Formula, Space group, Case, Theory, Remark, Theoretical bandgap [eV], measured
Ge₃SeTe₂(112̄0), "P3m1, no. 156", 6.1 Å thick film, DFT-PBEsol, -, 0.41, -
Y₂AlCoIr₂, "C2/m, no. 12", -, DFT-PBEsol, -, 0.00, -
Zr₅In(100), "Cmmm, no. 65", 4.4 Å thick film, DFT-HSE06, -, 0.00, -
Mg₂CuAs₂O₈(001), "P1̄, no. 2", 18.6 Å thick film, optB88-vdW, -, 0.73, -
Ca₂Ag(101̄0), "P6̄2m, no. 189", 7.1 Å thick film, DFT-HSE06, -, 0.00, -
Zr₄GaSi, "I422, no. 97", -, DFT-HSE06, -, 0.00, -
KZrTe2, R3m, -, HISS+SOC, -, 0.00, -
Cd₅HgTe₆(100), "C2, no. 5", 13.8 Å thick film, DFT-HSE06, -, 1.74, -
Pd₄NiIn₅(110), "P4/mmm, no. 123", 6.8 Å thick film, DFT-HSE06, -, 0.00, -
Ag₂TeI₄, "I4/m, no. 87", -, HSEsol, -, 2.41, -
Bi₂S₂Te, "R3̄m, no. 166", -, HSE06+D3, -, 1.85, -
Nb2CSi, P63/mmc, "(11-20) surface, 8.0 Å film", DFT-HSE06, -, 0.00, -
Au₃CuIn(001), "Pmmn, no. 59", 15.6 Å thick film, DFT-HSE06, -, 0.00, -
KRuTeO₆(112̄0), "P312, no. 149", 7.8 Å thick film, DFT-r2SCAN, not the ground state, 0.20, -
EuIn₂Ir₄Ge₄(001), "I4̄2m, no. 121", 8.7 Å thick film, DFT-PBEsol, -, 0.00, bulk EuIn2Ir4Ge4 (I-42m): band gap 0.26 eV (optical)
Ta₂V, "P4/mmm, no. 123", -, HISS, -, 0.00, -
YIr3B2, P6/mmm, -, DFT-HSE06, -, 0.00, -
CoPS(010), "P2₁/c, no. 14", 5.3 Å thick film, DFT (LDA), doubtful: the gap is so narrow that the bands may be crossed or inverted, 0.08, "bulk CoPS (pyrite-type derivative, tetragonal): band gap 0.4 eV (298 K)"
NbAuAl, P-6m2, "(11-20) surface, 13.1 Å film", HSE12s, -, 0.00, -
CdO, -, "slab cut parallel to the (110) plane, ~11 Å thick", HSE03, -, 1.07, -
Ag₂HgGeS₃Te(010), "Cm, no. 8", 8.0 Å thick film, HISS, -, 2.58, -
Ti₂NiP(001), "P2₁/m, no. 11", 12.9 Å thick film, N12, -, 0.00, -
SrGeOSe₂, "P2₁2₁2₁, no. 19", -, DFT-HSE06, -, 3.50, band gap 3.16 eV (orthorhombic)
HfTaAg(110), "P4/nmm, no. 129", 14.4 Å thick film, DFT-PBEsol, -, 0.00, -